InAs, thin (110)-oriented layer, ~9 Å thick, outermost As replaced by P by PBEsol → nearest-neighbor distance averaged over all atoms 2.562 Å, vertical distance between the top and bottom atoms 6.757 Å, nearest-neighbour distance from a substitution site to the rest of the slab 2.546 Å
Al3GaP4 (P-43m) by GFN1-xTB (tight binding) → mean atomic volume 21.7 Å³ per atom
trigonal ZrPtS2Se2 (P3m1), Br-for-S substitution (next to 3 Zr), site fraction 1/8 by LDA (remark: doubtful: it includes the strain energy of another functional's geometry) → substitution energy -0.08 eV
rhombohedral ScAlO3 (R32) by PBEsol → mean atomic volume 10.1 Å³ per atom; vs observed: ScAlO3 (Pnma): volume = 9.30 Å³/atom (diffraction)
rhombohedral K2HCl (R-3m) by PET-OMAD-S (machine-learned potential) → formation energy -1.09 eV atom⁻¹
rhombohedral ordered In1.5Al0.5O3 (R3) by HSE06@PBE → calculated widest DOS gap near the Fermi level E_F 3.316 eV, calculated HOMO-LUMO gap 3.316 eV
orthorhombic HfSiO4 (Cmmm), neutral vacancy on the Si sublattice, supercell of 24 atoms by r²SCAN → net spin magnetic moment per cell 4 Bohr magnetons, maximum local spin moment 0.558 Bohr magnetons
Sn2S3Se (P3m1), I substituting for S (site 1 of 3), 16.7% I by PBE+D3(BJ) → unit-cell parameter a 3.771 Å, unit cell dimension c 12.04 Å, doped-site bond distance d_avg, averaged over the 3 nearest neighbours 3.098 Å, ΔV/V (per-atom volumes) 6.162 %
rhombohedral ordered Cd0.5Hg0.5S0.5Te0.5 (R3m) by PBEsol → formation energy -0.29 eV atom⁻¹
MgFeClI2Br, two-dimensional (2D) nanosheet by PBEsol → vacuum work function 5.04 eV
rutile VO2 (P42/mnm), (100) surface, 11.5 Å film by PBE → specific surface energy 0.45 J m-2
rhombohedral CaZrSb2 (R-3m), (11-20) surface, t_film = 6.3 Å by SevenNet-0 (machine-learned potential) → specific surface energy 0.76 J m-2
monoclinic NaCr2S4 (P2/m), (110) surface, t_film = 14.9 Å by PBE → specific surface energy 0.34 J m-2
orthorhombic ordered Ge0.5Si0.5O2 (Pmn21), (100) surface, t_film = 8.4 Å by PET-OMat-S (machine-learned potential) → specific surface energy 1.95 J m-2
WS2 (P63/mmc) by PBE+D3(BJ) → effective mass of electrons 0.50 mₑ
monoclinic Si2GeN4 (P21/m) by PBEsol → mean atomic volume 11.1 Å³ per atom
NaCl-type ScP by rSCAN → density of states N(E) averaged over approximately E_F ± 0.2 eV 0.107 states/eV per atom
Fe3Pt, thin (111)-oriented layer, ~11 Å thick, outermost Fe replaced by Mn by PBEsol → nearest-neighbor distance averaged over all atoms 2.580 Å, vertical distance between the top and bottom atoms 8.691 Å, nearest-neighbour distance from a substitution site to the rest of the slab 2.594 Å
rhombohedral ordered NaCl0.8Br0.2 (R-3m), (11-20) surface, t_film = 6.0 Å by PBEsol → specific surface energy 0.35 J m-2
tetragonal YFe2Si2 (I4/mmm) by PBE (remark: doubtful: it includes the strain energy of another functional's geometry) → formation energy -0.66 eV atom⁻¹
HfP (Fm-3m), (001) surface, 15.7 Å film by PBE → vacuum work function 3.72 eV
trigonal Hf2ZrC2N (P3m1), Sn-for-Hf substitution (next to 6 C), 12.5% Sn doping, +2.4% biaxial strain in the (0001) plane by PBE → density of states N(E) averaged over approximately E_F ± 0.4 eV 0.195 states/eV per atom
Mg4SnSiO8 (F-43m), neutral Sn-on-Mg antisite, 28-atom cell by RPBE → calculated widest DOS gap near the Fermi level E_F 1.558 eV, calculated HOMO-LUMO gap 0.795 eV
AlGa2N3 (Imm2), neutral Ga vacancy, 30-atom cell, from the pure elements by r²SCAN → energy of formation 7.42 eV